Calculated properties

Formula	Space group	Case	Theory	Remark	Result	experiment
ordered Cd0.5Zn0.5Se	P-4m2, No. 115	+1% biaxial strain in the (001) plane	hybrid DFT (HSE06)	-	computed VBM–CBM gap 1.8 eV	unstrained Cd0.5Zn0.5Se (alloy, F-43m): band gap 2.1 eV (experimental value quoted from Adachi's 2009 compilation)
Pd2Cu3In	P-62m	on the lattice of Au2Cu3In	DFT-PBEsol	-	near-Fermi-level density of states (DOS, window half-width ≈ 0.2 eV) 0.377 states/eV per atom; Drude ħω_p (rms average over x, y and z) 5.865 eV; Drude ħω_p (ab-plane component) 5.987 eV; c-axis Drude plasma frequency 5.614 eV; direction-averaged ρλ 10.77 10⁻¹⁶ Ω m²; (ρλ)_ab 10.57 10⁻¹⁶ Ω m²	-
LiCo2Si	Fm-3m	on the lattice of LiRh2Si	DFT (r2SCAN)	-	net magnetization 0.0 μ_B/atom	-
CsKBrI	R3m	+2% uniaxial strain along [0001]	DFT-PBEsol	without LO-TO splitting	maximum zone-center phonon frequency (no LO-TO splitting) 111 1/cm	-
ordered InGa0.5Al0.5Sb0.5As2.5	Cm, No. 8	+4.5% uniaxial strain along [001], other dimensions held	DFT (r2SCAN)	-	strain energy Es 14.60 meV per atom; uniaxial stress (tension positive) 3.813 GPa	-
MgAuZn2Se4	I-42m, No. 121	-	HISS	-	near-Fermi-level density of states (DOS, window half-width ≈ 0.2 eV) 0.489 states/eV per atom	-
Ca2AsP7	P1	-	DFT-PBEsol	-	GH 20.99 GPa; Young's modulus (Voigt–Reuss–Hill average) 55.12 GPa; polycrystalline Poisson's ratio ν (Hill average) 0.313; polycrystalline P-wave velocity 5.364 km/s; isotropic aggregate VS 2.798 km/s	-
SiC	Cmmm	at 3 GPa	rev-vdW-DF2	-	softest optical mode frequency at q = 0 (negative if unstable) 238.1 1/cm	-
SrNi2B2N	I4/mmm, No. 139	on the lattice of SrRh2B2N	DFT (r2SCAN)	-	out-of-plane (c-axis) ρλ product 14.96 10⁻¹⁶ Ω m²	-
Si3GeSn2	I-4m2, No. 119	+1% biaxial strain in the (001) plane	DFT (r2SCAN)	-	softest optical mode frequency at q = 0 (negative if unstable) 71.20 1/cm; mean phonon thermal conductivity κph at a temperature of 300 K 51.58 W/m·K; 300 K lattice thermal conductivity (LTC) transverse to the c axis 57.24 W/m·K; mean κ_lat of the monoisotopic crystal at room temperature 68.23 W/m·K	-
La2CuGe	Fm-3m, No. 225	-	HISS+SOC	-	softest optical mode frequency at q = 0 (negative if unstable) 74.65 1/cm	-
CaHfN2	I4_1/amd, No. 141	-	DFT-PBEsol	-	crystal density 8.121 g cm⁻³; mean NN distance 2.209 Å; length of lattice vector a 4.620 Å; c-axis lattice parameter 9.449 Å; Ca-site bond length averaged over the 6 nearest neighbours 2.396 Å	-
SrIn2I4	C2/m, No. 12	-0.8% biaxial strain in the (010) plane	r²SCAN+rVV10	-	strain energy Es 0.344 meV per atom; average in-plane normal stress (+ tensile, − compressive) -0.166 GPa	-
BeCu2SiS4	I-42m, No. 121	-	DFT-PBEsol	-	formation enthalpy -0.6 eV/atom	-
hexagonal diamond silicon	-	-	CAM-B3LYP	-	computed VBM–CBM gap 3.8 eV	optical gap 1.2 eV (4H, single crystal)
Zr6NiGa2	P-62m, No. 189	at 6 GPa	DFT-PBEsol	-	softest optical mode frequency at q = 0 (negative if unstable) 108.8 1/cm	-
Mg4Ag3In	P4/mmm	-	PET-OMAD-S (machine-learned potential)	-	softest optical mode frequency at q = 0 (negative if unstable) 49.50 1/cm	-
V3Mo5	P4/mmm, No. 123	-	DFT-PBEsol	-	B0 252 GPa	-
ordered In1.5Al2.5P3Bi	R3m, No. 160	-	DFT-PBEsol	-	formation enthalpy -0.2 eV/atom	-
TlTaF6	R-3m, No. 166	-	PET-MAD-S 1.6 (machine-learned potential)	-	volume 17 Å^3/atom	-
LuNbO4	P21/c	-	r²SCAN+D3(BJ)-ATM	without LO-TO splitting	maximum zone-center phonon frequency (no LO-TO splitting) 825 1/cm	-
Cd2SnO4 (cadmium orthostannate)	Pbam, No. 55	+2.4% biaxial strain in the (100) plane, other dimensions held	DD-r²SCANH	-	computed minimum vertical band gap 2.591 eV	-
Si3Ge2Sn	I-4m2, No. 119	-	TM	-	volume 23 Å^3/atom	-
ScCoIr2B2	Cccm	+1% biaxial strain in the (010) plane	PET-OMat-S (machine-learned potential)	-	strain energy Es 3.029 meV per atom; average in-plane normal stress (+ tensile, − compressive) 3.966 GPa	-